{"formula": "orthorhombic Ba4Li3AgAs4", "sg": "Imm2", "xc": "PET-MAD-S 1.6 (machine-learned potential)", "atomic volume [Å3/atom]": 27.3}
{"formula": "tetragonal WPtAg", "sg": "P4/nmm", "case": "(001) plane strained biaxially by -2.4%", "xc": "HSEsol", "atomic volume [Å3/atom]": 15.2}
{"formula": "CsB3S5", "sg": "P1", "xc": "GGA-PBEsol", "atomic volume [Å3/atom]": 23.0}
{"formula": "trigonal SnZn3Se3Te", "sg": "P3m1", "xc": "GGA-PBEsol", "atomic volume [Å3/atom]": 26.2}
{"formula": "orthorhombic Y2Rh2PbSi", "sg": "Imma", "xc": "r²SCAN", "atomic volume [Å3/atom]": 21.1}
{"formula": "LiAgHgSiSe3Te", "sg": "P1", "xc": "optB88-vdW", "atomic volume [Å3/atom]": 27.1}
{"formula": "rutile germanium oxide", "sg": "P4_2/mnm", "case": "[001] axis strained uniaxially by +1%", "xc": "r²SCAN", "atomic volume [Å3/atom]": 9.4, "experiment": "unstrained GeO2 (P42/mnm): volume = 9.26 Å³/atom (diffraction)"}
{"formula": "trigonal GeSi10C", "sg": "P3m1", "xc": "GFN1-xTB (tight binding)", "atomic volume [Å3/atom]": 20.3}
{"formula": "tetragonal SnPb3", "sg": "P-4m2", "xc": "r²SCAN", "atomic volume [Å3/atom]": 40.3}
{"formula": "tetragonal La2InGe", "sg": "P4/mmm", "xc": "PET-MAD-S 1.6 (machine-learned potential)", "atomic volume [Å3/atom]": 28.1}
{"formula": "cubic ordered MgTe0.25S0.75", "sg": "P-43m", "xc": "GGA-PBEsol", "atomic volume [Å3/atom]": 24.9}
{"formula": "trigonal Hf2Sn3S4Se6", "sg": "P3m1", "xc": "HSE06+D3(BJ)", "atomic volume [Å3/atom]": 23.2}
{"formula": "ZnCN2", "sg": "C2/m", "xc": "GGA-PBEsol", "atomic volume [Å3/atom]": 10.5, "experiment": "ZnCN2 (I-42d): volume = 13.16 Å³/atom (293 K, diffraction)"}
{"formula": "orthorhombic ordered Mg0.2Hg0.8Se0.2Te0.8", "sg": "Imm2", "case": "at 1 GPa", "xc": "GAM", "atomic volume [Å3/atom]": 35.9}
{"formula": "cubic BaMg3Te4", "sg": "Pm-3m", "xc": "PBEsol+D3", "atomic volume [Å3/atom]": 30.9}
{"formula": "cubic La6LuScO2", "sg": "Fm-3m", "xc": "HSEsol", "atomic volume [Å3/atom]": 26.4}
{"formula": "InGeS3", "sg": "P-31m", "xc": "r2SCAN+D3(BJ)", "atomic volume [Å3/atom]": 22.5}
{"formula": "cubic Sr2AlAsO6", "sg": "Fm-3m", "case": "[111] axis strained uniaxially by -1%", "xc": "r²SCAN", "atomic volume [Å3/atom]": 10.7}
{"formula": "tetragonal Ag3Te2", "sg": "P4mm", "xc": "HSEsol+SOC", "atomic volume [Å3/atom]": 24.1}
{"formula": "trirutile zinc tantalate", "xc": "r²SCAN", "atomic volume [Å3/atom]": 11.5, "experiment": "ZnTa2O6 (Pbcn): volume = 11.32 Å³/atom (diffraction)"}
{"formula": "orthorhombic Ti2Fe", "sg": "Cmcm", "xc": "HSE", "atomic volume [Å3/atom]": 14.0}
{"formula": "tetragonal Ti6FeRuRh4", "sg": "I4/mmm", "xc": "HSEsol", "atomic volume [Å3/atom]": 14.0}
{"formula": "rhombohedral strontium carbonate", "sg": "R3m", "xc": "HSE", "atomic volume [Å3/atom]": 13.1, "experiment": "SrCO3 (Pnma): volume = 12.84 Å³/atom (diffraction)"}
{"formula": "CaBe2P2", "sg": "P-3m1", "xc": "PET-OMAD-S (machine-learned potential)", "atomic volume [Å3/atom]": 15.6}
{"formula": "cubic Ba2RuAlO6", "sg": "Fm-3m", "xc": "GGA-PBEsol", "remark": "not the ground state", "atomic volume [Å3/atom]": 12.1}
{"formula": "cubic CaAg2In", "sg": "Fm-3m", "xc": "HISS", "atomic volume [Å3/atom]": 22.0}
{"formula": "Ti6HfTa2In3", "sg": "Cmmm", "xc": "r²SCAN", "atomic volume [Å3/atom]": 18.6}
{"formula": "cubic NiAgAl2", "sg": "Fm-3m", "xc": "rSCAN", "atomic volume [Å3/atom]": 13.8}
{"formula": "orthorhombic MgScCu2", "sg": "Immm", "xc": "PET-OMat-S (machine-learned potential)", "atomic volume [Å3/atom]": 16.3}
{"formula": "tetragonal Ba2Ca6Zn3Ag", "sg": "I4mm", "xc": "HSE", "atomic volume [Å3/atom]": 34.4}
{"formula": "wurtzite ZnO", "sg": "P63mc", "case": "-3% biaxial strain in the (10-10) plane", "xc": "PBEsol+U", "atomic volume [Å3/atom]": 10.3, "experiment": "unstrained ZnO (P63mc): volume = 11.90 Å³/atom (293 K, diffraction)"}
{"formula": "A15 vanadium-gallium", "xc": "LDA", "atomic volume [Å3/atom]": 12.8}